At the hybrid DFT (HSE06) level, Ba2TaO4 (I4/mmm) (+0.8% uniaxial strain along [001]) shows a N(E) within ~0.2 eV of E$_F$ of 0.257 states/eV per atom, a ΔE vs. the undeformed cell of 0.486 meV per atom and an axial stress under uniaxial loading (tensile positive) of 1.346 GPa.
According to hybrid DFT (HSE06), ordered Ba$_{0.5}$Ca$_{0.5}$SnO$_3$ (P4/mmm) has a mean atomic volume of 13 Å3/atom.
At the DFT (PBEsol) level, Al$_3$Cu$_3$Ag (R3m) shows a mean atomic volume of 14 Å3/atom.
According to DFT (r2SCAN), Y4AuAsSe2 (Cmmm) has a density of 6.639 g/cm³ and an average nearest-neighbor distance of 2.889 angstrom.
At the hybrid DFT (HSE06) level, MgAl10O16 (R3m) (-0.8% uniaxial strain along [1-100]) shows a computed E$_{gap}$ of 6.6 eV.
According to DFT (PBEsol), Cd2Si (Fm-3m) has a lowest zone-center optical phonon frequency (negative if imaginary) of 103.4 cm⁻¹.
According to BLYP, Ru$_3$HfC (Pm$\bar{3}$m) ((110) in-plane biaxial strain of +0.8%) has a N(E) within ~0.2 eV of E$_F$ of 0.310 states/eV per atom.
At the hybrid DFT (HSE06) level, ordered In$_{0.5}$Al$_{0.25}$Ga$_{0.25}$P$_{0.5}$As$_{0.5}$ (Cmm2) shows a computed E$_{gap}$ of 1.5 eV.
At the HISS level, Na$_3$P (Pm$\bar{3}$m) shows a computed E$_{gap}$ of 1.1 eV.
At the rVV10 level, Ag$_2$Ba (Cmmm) (remark: doubtful: it includes the strain energy of another functional's geometry) shows a formation energy of -0.3 eV/atom.
According to PBEsol+DMFT, CoMo (Pm$\bar{3}$m) (remark: not the ground state) has a computed E$_{gap}$ of 0.0 eV.
According to hybrid DFT (HSE06), CuGePS (R3m) has a computed E$_{gap}$ of 0.7 eV.
According to MACE-MPA-0 (machine-learned potential), Rh$_4$LaCaGe$_4$ (P4/mmm) has a lowest zone-center optical phonon frequency (negative if imaginary) of 55.57 cm⁻¹.
According to PET-OMAD-S (machine-learned potential), Ag2Pb3 (P63/mmc) has a lowest zone-center optical phonon frequency (negative if imaginary) of 24.60 cm⁻¹.
According to DFT (r2SCAN), Cu$_3$AgPd$_2$ (P4/mmm) has a mean atomic volume of 14 Å3/atom.
Measurements on TiAl3 (I4/mmm) find a formation enthalpy of -34 kcal/mol. According to hybrid DFT (HSE06), D022 TiAl3 (I4/mmm) has a formation energy of -0.4 eV/atom.
Experimentally, Sn2Cr (Fddd) has a volume of 19.60 Å³/atom (diffraction). At the DFT (PBEsol) level, Sn$_2$Cr (Fddd) shows a mean atomic volume of 19 Å3/atom.
According to hybrid DFT (HSE06), AuPd$_2$V (R$\bar{3}$m) has a mean atomic volume of 15 Å3/atom.
According to DFT (r2SCAN), Ni$_2$Mn (Pnma) (keeping the MnPd$_2$ lattice) has a magnetization M of 0.1 μ_B/atom.
At the ωB97X level, CrLiCs$_2$H$_6$ (P$\bar{3}$m1) (FM ordering) shows a maximum local spin moment of 2.944 μ_B.
At the hybrid DFT (HSE06) level, ordered Hf$_{0.75}$Ti$_{0.25}$TaSi (Amm2) ((001) in-plane biaxial strain of -2%) shows a mean atomic volume of 16 Å3/atom.
At the DFT (r2SCAN) level, Cd$_3$Sn$_3$SSe$_5$ (P3m1) shows a hole eff. mass (directional harmonic avg.) of 1.076 m_e.
At the Stillinger-Weber (force field) level, a free-standing 2D crystal of WS$_2$ (ε$_{biax}$ = +0.5% in plane) shows a ΔE vs. the undeformed cell of 0.680 meV per atom and an average in-plane stress (tensile positive) of 0.763 N/m.
At the MACE-MPA-0 (machine-learned potential) level, TaMoN2 (P-3m1) shows a lowest zone-center optical phonon frequency (negative if imaginary) of 63.04 cm⁻¹.
According to MN15-L, MoLi$_2$NaO$_4$ (I$\bar{4}$2m) has a magnetization M of 0.1 μ_B/atom.
At the DFT (PBEsol) level, Nb$_2$CoLaO$_7$Br (P4/mmm) shows a N(E) within ~0.4 eV of E$_F$ of 0.361 states/eV per atom, a spin polarization near the Fermi level of -67.71 % and a maximum local spin moment of 2.408 μ_B.
According to r2SCAN-L, PtNb2Se6 (C2/m) (remark: doubtful: it includes the strain energy of another functional's geometry) has a formation energy of -0.8 eV/atom.
At the hybrid DFT (HSE06) level, HfPtS3Te (P3m1) (+4.5% uniaxial strain along [0001], other dimensions held) shows a computed E$_{gap}$ of 0.8 eV.
At the DFT (PBEsol) level, C$_6$H$_{12}$N$_4$O$_8$Sn (P$\bar{1}$) (remark: doubtful: it includes the strain energy of another functional's geometry) shows a formation energy of -0.3 eV/atom.
At the r2SCAN+rVV10 level, Ga$_2$Pt$_2$ScSr (P$\bar{3}$m1) shows a formation energy of -1.0 eV/atom.
At the MACE-MPA-0 (machine-learned potential) level, Ti2CoN2 (I4/mmm) shows a stiffness matrix element C44 of 100.7 GPa, a Poisson's ratio (Voigt–Reuss–Hill average) of 0.282, a speed of sound (longitudinal, polycrystalline) of 8.196 km s⁻¹, a speed of sound (shear waves, polycrystal) of 4.517 km s⁻¹ and a Debye temperature Θ$_D$ from the average sound velocity of 693.8 K.
At the DFT (PBEsol) level, Sr2MgPBi (P4/mmm) shows a N(E) within ~0.2 eV of E$_F$ of 0.100 states/eV per atom.